DFT results

Within hybrid DFT (HSE06), rhombohedral As₇BGa₅In (space group #160) (+1.5% strain applied along the [0001] axis) is found to have a mean atomic volume of 22.6 A^3/atom.
cubic CuMgTiZn (space group #216) ((110) plane strained biaxially by +3%) was studied in AM05, where its mean atomic volume equals 15.6 A^3/atom.
Within PET-OMat-S (machine-learned potential), monoclinic ordered Cs₀.₅K₀.₅InO (space group #8) is found to have a mean atomic volume of 26.8 A^3/atom.
Within DFT (LDA), Sr4PBiO (space group I4mm) is found to have a mean atomic volume of 27.7 A^3/atom.
rhombohedral Ba₃O₈Ta₂ (space group #166) was studied in MS-B86bl, where its mean atomic volume equals 18.1 A^3/atom.
cubic Ir₃Rh (space group #221) was studied in DFT-PBEsol, where its mean atomic volume equals 13.9 A^3/atom.
monoclinic BiBr₃ (space group #12) ((001) plane strained biaxially by +1%) was studied in rVV10, where its mean atomic volume equals 36.1 A^3/atom. In the lab, unstrained BiBr3 (C2/m) shows a volume of 36.37 Å³/atom (diffraction).
tetragonal Sc₇Sn₄Zr (space group #121) was studied in DFT-PBEsol, where its mean atomic volume equals 23.0 A^3/atom.